Computed values

At the DFT-HSE06 level, the Ir-Rh-Pt compound IrRhPt₁₀ (#12) shows a volume of 14.9 A^3/atom.
At the DFT-HSE06 level, NaTlS (P4/nmm) shows an average electron effective mass of 0.27 m0.
At the PET-MAD-S 1.6 (machine-learned potential) level, RhAgCu4 (F-43m) shows a volume of 12.8 A^3/atom.
According to rSCAN, Li2Sr2PBi (P-6m2) has a theoretical band gap of 1.16 eV.
At the DFT (LDA) level, AgAlGeSe4 (I-4) (remark: doubtful) shows an average electron effective mass of 0.46 m0.
According to DFT-HSE06, nickel metasilicate (#148) (uniaxial strain ∥ [0001]: -1.5%) has a min. optical phonon freq. at Γ (imag. as negative) of 210.7 1/cm.
According to DFT-HSE06, ErPt5 (P6/mmm) has a spin polarization near the Fermi level of -0.53 % and a maximum site-projected spin moment of 2.996 μ_B.
According to DFT (LDA), Pb5S4Se (R3m) has an average electron effective mass of 0.57 m0.
At the DFT-r2SCAN level, the V-Co-Ga compound VCoGa₂ (#123) shows a lattice parameter a of 2.753 Å, a cell length c of 6.676 Å, a mass density of 8.180 g cm⁻³ and an average nearest-neighbor distance of 2.511 Å.
At the DFT-r2SCAN level, NiCo₃Si₄ (nickel cobalt silicide) (#146) (remark: without LO-TO splitting) shows a highest optical phonon frequency at Γ of 439 1/cm.
According to DFT-PBEsol, CaNiZn4 (P-6m2) (remark: without LO-TO splitting) has a highest optical phonon frequency at Γ of 254 1/cm.
According to DFT-r2SCAN, In₅As₂Sb₃ (#160) (ε_biax = -0.75% in the (11-20) plane) has a strain energy of 0.986 meV atom⁻¹ and an average in-plane stress (σ_xx + σ_yy)/2 (tensile > 0) of -0.687 GPa.
According to DFT-PBEsol, LiNbO3-type lithium metatantalate (uniaxial strain ∥ [0001]: +1.5%) has a volume of 10.6 A^3/atom. Experiment gives unstrained LiTaO3 (R3c) a volume of 10.56 Å³/atom (diffraction).
According to DFT-PBEsol, the Cr-Pb compound Cr₅Pb (#65) (remark: doubtful) has a polycrystalline longitudinal elastic wave velocity v_l of 5.071 km/s, an isotropic aggregate V_S of 2.717 km/s and a Debye temperature from elastic constants of 379.9 K.
At the DFT-r2SCAN level, Mg₃Mn₂HgS₆ (magnesium manganese mercury sulfide) (#156) (remark: not the ground state) shows a magnetic moment of 0.83 μB/atom.
At the PBE0 level, the Li-Ti-Pd-Al compound LiTiPdAl (#216) shows a theoretical direct band gap of 2.249 eV.
According to rVV10, Cr₂Se₃S (#8) (remark: doubtful) has a bulk elastic modulus of 40 GPa.
According to DFT-r2SCAN, Y₂TaNbO₈ (yttrium tantalum niobium oxide) (#3) has a volume of 12.2 A^3/atom.
According to DFT-r2SCAN, the Mg-Al-In compound MgAlIn₂ (#119) (+3% biaxial strain parallel to (001), zero out-of-plane strain) has a min. optical phonon freq. at Γ (imag. as negative) of 76.41 1/cm.
At the rSCAN level, Heusler NbNi₂Sn shows a density of states N(E) averaged over approximately E_F ± 0.2 eV of 0.516 states/eV per atom and an average electron speed at the Fermi level of 4.142 10⁵ m/s.
According to rVV10, Ca₂VI₆ (calcium vanadium iodide) (#162) has a magnetic moment of 0.33 μB/atom.
At the revTPSS level, GeSi₈C (#160) (at a pressure of 16 GPa) shows a density of states N(E) averaged over approximately E_F ± 0.2 eV of 0.102 states/eV per atom.
At the MS0 level, Li2PbGeSe4 (I-42m) shows an average electron effective mass of 0.30 m0.
At the r2SCAN+rVV10 level, Sr₂TaNO₃ (#63) (ε_biax = -2.4% in the (010) plane) shows a theoretical direct band gap of 1.242 eV.